* hexagonal Ge2Sb2Te5, -2.4% biaxial strain in the (0001) plane: rVV10 strain component in the direction normal to (0001) 2.387 %
* Hf3Nb5N8 (Pmm2): PET-OMat-S (machine-learned potential) polycrystalline shear modulus in the Voigt-Reuss-Hill approximation 156.8 GPa, isotropic Young's modulus in the Voigt–Reuss–Hill (VRH) scheme 399.6 GPa, polycrystalline Poisson's ratio ν (Hill average) 0.275, isotropic aggregate V_P 6.992 km s⁻¹, transverse acoustic velocity v_T in polycrystalline form 3.898 km s⁻¹, Debye temperature from elastic wave velocities 577.8 K
* CeTe3, two-dimensional crystal, +2% biaxial strain in its plane: DFT (LDA) theoretical bandgap 0.00 eV
* SiO2 (No. 15): PET-MAD-S 1.6+D3(BJ) (machine-learned potential) average volume per atom 13.7 Å^3/atom; vs expt.: volume 17.22 Å³/atom (diffraction)
* MgTi2O4 (Fd-3m), at 5 GPa: RPBE density of states within about 0.4 eV of the Fermi energy 0.574 states/eV per atom
* Pb2SSe (No. 129): rev-vdW-DF2 mass density 7.808 g cm⁻³, mean nearest-neighbour distance 2.989 Å, lattice constant a 4.287 Å, lattice parameter c 12.16 Å, ⟨d_NN⟩ (Pb site, 3-fold coordination) 3.015 Å
* defect chalcopyrite ZnGa2Se4: DFT (LDA) theoretical lowest direct bandgap 1.425 eV; vs expt.: band gap 2.2 eV (defect chalcopyrite, 298 K, approximate)
* Ag3Sb (No. 221): PET-MAD-S 1.6 (machine-learned potential) polycrystalline shear modulus in the Voigt-Reuss-Hill approximation 21.83 GPa, isotropic Young's modulus in the Voigt–Reuss–Hill (VRH) scheme 61.03 GPa, C11 129.3 GPa, C12 85.12 GPa, C44 21.64 GPa
* hcp Ag (P63/mmc), -3% biaxial strain in the (0001) plane: DFT (LDA) (remark: without LO-TO splitting) top zone-centre optical mode 182 1/cm
* TiSiN2O (No. 9), -0.5% uniaxial strain along [001]: DFT (PBEsol) (remark: without LO-TO splitting) top zone-centre optical mode 947 1/cm
* Cu6GaSn (Pmm2), -1.6% biaxial strain in the (001) plane: DFT (PBEsol) E_strain 4.341 meV atom⁻¹, average of the two in-plane principal stresses (tension taken as positive) -3.172 GPa
* Cr3Fe3GaBi (No. 6), -3% uniaxial strain along [100]: PET-OMat-S (machine-learned potential) average volume per atom 14.0 Å^3/atom
* LiPbSn (No. 194): DFT (PBE) theoretical bandgap 0.00 eV
* TiNbO4 (No. 65), -0.75% uniaxial strain along [100]: PET-MAD-S 1.6 (machine-learned potential) E_strain 0.881 meV atom⁻¹, uniaxial tensile stress (negative in compression) -3.349 GPa
* Mn2IrCoGe2 (No. 187): DFT (r2SCAN) (remark: doubtful) average volume per atom 13.9 Å^3/atom
* InGaAlAs3 (No. 44): DFT (PBEsol) mass density 4.928 g cm⁻³, mean nearest-neighbour distance 2.491 Å, lattice constant a 4.103 Å, b-axis lattice constant 4.110 Å, lattice parameter c 17.43 Å, ⟨d_NN⟩ (As site, 4-fold coordination) 2.517 Å